VWO<sub>4</sub> (I-4m2) by DFT-PBE => V/N 12.2 Å3/atom
Ga<sub>5</sub>InSe<sub>4</sub>S<sub>2</sub> (Cm), (100) plane strained biaxially by +3.6% by MACE-MPA-0+D3(BJ) (machine-learned potential) => V/N 25.1 Å3/atom
dinickel germanide (P6<sub>3</sub>/mmc), 9 GPa by vdW-DF => V/N 12.1 Å3/atom
NaK<sub>5</sub>Se<sub>3</sub> (P-62m) by DFT (LDA) => V/N 33.2 Å3/atom
In2Ga3AlP6 (P3m1) by DFT-PBEsol => V/N 21.9 Å3/atom
InSrSi<sub>2</sub> (P4/mmm), 0.5 GPa by revPBE => V/N 23.3 Å3/atom
hafnium germanate (Cmmm), (001) plane strained biaxially by +2% by DFT (LDA) => V/N 11.0 Å3/atom; vs measured: unstrained HfGeO4 (I41/a): volume 10.34 Å³/atom (diffraction)
Ge<sub>2</sub>SbGaTe<sub>5</sub> (P3m1), 1 GPa by rev-vdW-DF2 => V/N 27.6 Å3/atom
MoW<sub>2</sub>S<sub>6</sub> (Cm), (001) plane strained biaxially by +2.4% by CHGNet 0.3.0+D3(BJ) (machine-learned potential) => V/N 18.2 Å3/atom
PbSiGe2 (P-4m2), -0.5% uniaxial strain along [110] by PET-MAD-S 1.6 (machine-learned potential) => V/N 26.2 Å3/atom
Sn<sub>2</sub>SSe (Pmn2<sub>1</sub>), 6 GPa by r2SCAN+rVV10 => V/N 22.8 Å3/atom
AgLiO (R3m) by DFT (r2SCAN) => V/N 11.9 Å3/atom
Au<sub>2</sub>Ba (P6/mmm) by DFT (LDA) => V/N 26.4 Å3/atom; vs measured: volume 27.44 Å³/atom (diffraction)
Na<sub>4</sub>NCl (P-6m2) by DFT-PBE => V/N 21.8 Å3/atom
tetragonal perovskite lead(II) titanate, (100) plane strained biaxially by +2.4% by DFT-PBE => V/N 14.4 Å3/atom; vs measured: unstrained PbTiO3 (P4mm): volume 12.62 Å³/atom (298 K, diffraction)
ZrHf<sub>2</sub>S<sub>6</sub> (P-3m1), (0001) plane strained biaxially by -0.75% by PBE+D3(BJ) => V/N 21.3 Å3/atom
InScN<sub>2</sub> (P4/mmm), uniaxially strained by -1% along [110] by DFT-PBEsol => V/N 11.9 Å3/atom
Ti<sub>3</sub>ZrSi<sub>3</sub>Ge (Pm) by DFT-PBEsol => V/N 15.5 Å3/atom
TiZr<sub>3</sub>O<sub>6</sub>Te<sub>2</sub> (Pm), (010) plane strained biaxially by -0.8% by DFT-PBE => V/N 17.0 Å3/atom
diantimony tritelluride (R-3m), (0001) plane strained biaxially by -1.5% by r2SCAN+rVV10 => V/N 32.5 Å3/atom; vs measured: unstrained Sb2Te3 (R-3m): volume 31.97 Å³/atom (302 K, diffraction)
AlAg<sub>5</sub>Sc<sub>2</sub> (R-3m), uniaxially strained by -3% along [11-20] by MACE-MPA-0 (machine-learned potential) => V/N 18.4 Å3/atom
Mg<sub>4</sub>PbSe<sub>5</sub> (I4/mmm), 3 GPa by PET-OMat-S (machine-learned potential) => V/N 22.0 Å3/atom
LiNbO3-type lithium metatantalate by DFT (r2SCAN) => V/N 10.5 Å3/atom; vs measured: volume 10.56 Å³/atom (diffraction)
wurtzite cadmium monosulfide by DFT-PBE => V/N 26.1 Å3/atom; vs measured: volume 25.12 Å³/atom (diffraction)